When Bi3AcS6 [P2_1/m] is calculated with r²SCAN, the magnetic moment is 0.00 μB/atom.
We ran r²SCAN on double perovskite SnMgLa2O6 and found that its electrons' distance to the next band at their edge is 0.60 eV, its holes' least distance to the next band, among the states near their edge is 0.08 eV, its hole mass in the lightest direction is 1.52 mₑ, its hole mass in the heaviest direction is 2.69 mₑ, its distance from the holes' edge to the other spin's is 0.00 eV and its holes' distance to the next band at their edge is 0.23 eV.
We ran r²SCAN on IrY2Ge2 [C2/m] and found that its volume is 20.7 Å³/atom.
When boron in an interstitial position (B_{i}) in Ru6WSc5 [Cmmm] is calculated with r²SCAN, the binding energy of one added B atom is -0.60 eV, the volume that one added B atom takes up is 12.7 Å³ and the change of the cell's net moment with one B atom added is 0.00 μB.
When GeMoO2 [R-3m] is calculated with r2SCAN+rVV10, the shear modulus is 84 GPa and the Young's modulus is 214 GPa.
We ran r²SCAN on the (0001) surface of TaRu3 [P63/mmc] and found that its work function is 4.54 eV.
When Pd6LaSb4 [P-6m2] is calculated with r²SCAN, the formation energy is -0.63 eV/atom.
We ran r²SCAN on Ga4Fe3 [C2/m] and found that its formation energy is -0.11 eV/atom.
We ran r²SCAN on NbCa2O4 [Pbam] and found that its magnetic moment is 0.00 μB/atom.
When Sr16Si7O32N [P1] is calculated with r2SCAN0, the formation energy is -3.13 eV/atom.
We ran r²SCAN on Fe2Co5Ni5 [Pmm2] and found that its formation energy is -0.07 eV/atom.
We ran r2SCAN+rVV10 on Nb3SbTe3 [P6_3/m] and found that its elongation of the equilibrium shape is 1.11, its flatness of the equilibrium shape is 1, its mean surface energy of the equilibrium shape is 0.854 J/m², its formation energy of a 5 nm particle is -0.328 eV per atom and its sphericity of the equilibrium shape is 0.94.
When Ge3As2Se6 [R-3m] is calculated with r2SCAN+rVV10, the density is 5.67 g/cm³, the energy above competing phases is 112 meV/atom and the cohesive energy is 3.27 eV/atom.
When the (114) facet of Al5Ni2Ta [I4/mmm] is calculated with RPA, on RPBE's structures, the adsorption energy of CO in the RPA is -1.45 eV.
When ordered BeSnAs1.5P0.5 [C2] is calculated with r²SCAN, the formation energy is -0.26 eV/atom.
We ran r2SCAN+rVV10 on YCI [C2/m] and found that its volume is 24.6 Å³/atom. In experiments on YCI (C2/m), the volume is 24.03 Å³/atom (diffraction).
We ran r2SCAN+U+rVV10 on α-V2CoO6 [C2/m] and found that its volume is 10.8 Å³/atom. In the lab, V2CoO6 (C2) shows a volume of 11.12 Å³/atom (diffraction).
When CrCdO4 [I4_1/a] is calculated with r²SCAN, the volume is 11.8 Å³/atom. As measured, CrCdO4 (Cmcm) has a volume of 14.29 Å³/atom (diffraction).
When the (102) facet of CoFeB2 [Pmc2_1] is calculated with r²SCAN, the adsorption energy of H2O by r2SCAN is -0.63 eV, the adsorption energy of NH3 by r2SCAN is -1.01 eV and the adsorption energy of H2O less that of NH3 by r2SCAN is 0.381 eV.
When beta-Zn2V2O7 [C2/m] is calculated with HSE06, the calculated least direct gap is 3.78 eV.
We ran HSE06 on orthorhombic Ca2Si [Pnma] and found that its calculated band gap is 0.68 eV. As measured, it has a band gap of 0.9 eV (298 K, from conductivity slope or optical absorption edge, not stated which).
When the (211) facet of L12 Tl3Y is calculated with r²SCAN, the surface energy is 0.66 J/m2.
We ran r²SCAN on Al2Ca2Ge3 [C2/m] and found that its shear modulus is 34 GPa and its Young's modulus is 86 GPa.
We ran r2SCAN+rVV10 on Hg2CdTe2Se [Imm2] and found that its shear modulus is 13 GPa and its Young's modulus is 36 GPa.